Computed values

| compound | space group | case | theory | V/N [Å³ per atom] | experiment |
|---|---|---|---|---|---|
| TiVWGe6 | P2, no. 3 | - | DFT (PBE) | 15.4 | - |
| defect pyrochlore RbNiCrF6 | Imma, no. 74 | - | PBE+U | 15.6 | - |
| chalcopyrite AgInS2 | - | under biaxial strain of -3% in the (110) plane | DFT (PBEsol) | 23.2 | unstrained AgInS2 (I-42d): volume 24.16 Å³/atom (diffraction) |
| In3AlP4 | Cm | -2.4% uniaxial strain along [001] | vdW-DF-cx | 24.5 | - |
| AuAg2Bi | P-6m2, no. 187 | - | r2SCAN meta-GGA | 21.4 | - |
| ordered Al0.5InGa0.5NAs | P2, no. 3 | +0.8% [010] uniaxial strain | DFT (PBE) | 19.2 | - |
| CSi3 | P-4m2, no. 115 | - | PET-OMAD-S (machine-learned potential) | 14.6 | - |
| ordered PbS0.6Te0.4 | I4/mmm, no. 139 | under biaxial strain of +1.5% in the (110) plane | PET-MAD-S 1.6 (machine-learned potential) | 31.0 | - |